| compound | space group | case | method | remark | result | measured |
|---|---|---|---|---|---|---|
| Sc2FeRuIn2 | Amm2 | - | GGA-PBEsol | - | volume 17.2 Å³/atom | - |
| HfFe4Pd | F-43m | +6.75% shear strain between [110] and [001] | GGA-PBEsol | - | lowest zone-centre optic mode frequency (negative when imaginary) 126.2 cm^-1 | - |
| orthorhombic Ca₂PdGe | Amm2 | - | r²SCAN | - | formation energy -0.71 eV per atom | - |
| tetragonal HfTiMnNi | P4mm | - | AM05 | - | volume 14.1 Å³/atom | - |
| Ti2CuAg3 | P-6m2 | -0.75% biaxial strain in the (11-20) plane | GGA-PBEsol | - | lowest zone-centre optic mode frequency (negative when imaginary) 33.29 cm^-1 | - |
| rocksalt sodium fluoride | - | under biaxial strain of -1.5% in the (111) plane | r²SCAN | - | volume 11.8 Å³/atom | unstrained NaF (Fm-3m): volume = 12.49 Å³/atom (341 K, diffraction) |
| tetragonal Mg₃GeS₄ | I-42m | - | r²SCAN | - | volume 24.0 Å³/atom | - |
| cubic carbon monoxide | P2₁3 | - | rVV10 | - | volume 20.0 Å³/atom | - |
| tetragonal LiPdH | P4/mmm | - | r²SCAN | - | lattice constant a 2.776 Å; unit-cell parameter c 3.927 Å; theoretical density 6.274 g/cm^3; average nearest-neighbour interatomic distance 1.963 Å | - |
| Y2GeMoO8 | I-4 | - | GGA-PBEsol | without LO-TO splitting | highest optical phonon frequency at Γ 859 cm^-1 | - |
| CoCrO3 | R-3 | - | GGA-PBEsol | - | volume 8.9 Å³/atom | - |
| monoclinic Li₂AlIrO₄ | P2/m | under biaxial strain of -1% in the (100) plane | GGA-PBEsol | - | strain energy 2.213 meV atom⁻¹; average in-plane stress (σ_xx + σ_yy)/2 (tensile > 0) -4.019 GPa | - |
| cubic AgCoZnGa | F-43m | - | HSE | - | volume 14.8 Å³/atom | - |
| rhombohedral Al₂PSb | R3m | - | GGA-PBEsol | - | calculated band gap 0.41 eV | - |
| tetragonal CoCu₅ | P4/mmm | - | MACE-MPA-0 (machine-learned potential) | - | formation energy 0.06 eV per atom | - |
| orthorhombic nitinol | Pnma | constrained to the TiIr lattice | r²SCAN | - | average nearest-neighbour interatomic distance 2.473 Å; average of the 11 shortest interatomic distances from the Ni site 2.716 Å | - |
| tetragonal HfZnNi | I4mm | - | PET-OMat-S (machine-learned potential) | without LO-TO splitting | highest optical phonon frequency at Γ 213 cm^-1 | - |
| ThNBr | P4/nmm | -0.5% biaxial strain in the (001) plane | HSE | doubtful: it relaxed to a cell whose proportions differ from the given one's by over 8% | volume 24.2 Å³/atom | - |
| anti-NiAs-type niobium nitride | - | uniaxial strain ∥ [1-100]: -0.75% | CHGNet 0.3.0 (machine-learned potential) | - | lowest zone-centre optic mode frequency (negative when imaginary) 96.33 cm^-1 | - |
| rhombohedral Hg₇S₂Se₂Te₃ | R3m | - | r2SCAN+SOC | doubtful: it includes the strain energy of another functional's geometry | formation energy -0.22 eV per atom | - |
| Sc2InGaN4 | P2/m | +0.8% biaxial strain in the (001) plane | HSE | - | calculated smallest direct gap 3.074 eV | - |
| VTi3Si2Ge2 | Pmmm | - | HSE | - | density of electronic states g(E) within roughly 0.2 eV on either side of the Fermi level 0.430 states/eV per atom | - |
| NaFeSe2 | I-4m2 | - | GGA-PBEsol | not the ground state | incompressibility 32 GPa | - |
| monoclinic Sr₂YAgS₄ | P2/m | constrained to the Sr₂YAgSe₄ lattice | DD-RSH-CAM | - | calculated smallest direct gap 3.286 eV | - |
| trigonal Sn₇Ge₃PbSi | P3m1 | - | PBEsol+D3 | - | density of electronic states g(E) within roughly 0.4 eV on either side of the Fermi level 0.101 states/eV per atom | - |
| orthorhombic TiSnO₄ | Pmma | superlattice period 2 + 2 | r2SCAN0 | - | calculated band gap 4.73 eV | - |
| Ta5Zr | P2/m | - | GGA-PBEsol | - | volume 18.3 Å³/atom | - |
| rhombohedral Sc₆TeSe₁₂ | R-3 | - | SevenNet-0 (machine-learned potential) | - | volume 24.9 Å³/atom | - |
| tetragonal BaHgAsH | P4/nmm | - | r²SCAN | - | lowest zone-centre optic mode frequency (negative when imaginary) -27.99 cm^-1 | - |
| Cu2Si | Immm | - | r²SCAN | - | formation energy 0.04 eV per atom | - |
| δ-Pd₂Al₃ | - | under biaxial strain of +1% in the (11-20) plane | GGA-PBEsol | - | lowest zone-centre optic mode frequency (negative when imaginary) 140.7 cm^-1 | - |
| hexagonal niobium monosulfide | P-6m2 | - | HSE | without LO-TO splitting | highest optical phonon frequency at Γ 382 cm^-1 | - |